## SrBiO3 (space group P21/c)
DFT (r2SCAN) results
volume per atom: 15.5 Å³ per atom
expt.: volume = 15.38 Å³/atom (diffraction)

## Na$_{2}$P$_{2}$Si (space group Ibam, orthorhombic)
r2SCAN+rVV10 results
volumetric mass density: 2.11 g/cm^3
decomposition energy (negative if stable): -43 meV/atom
atomisation energy per atom: 3.35 eV atom⁻¹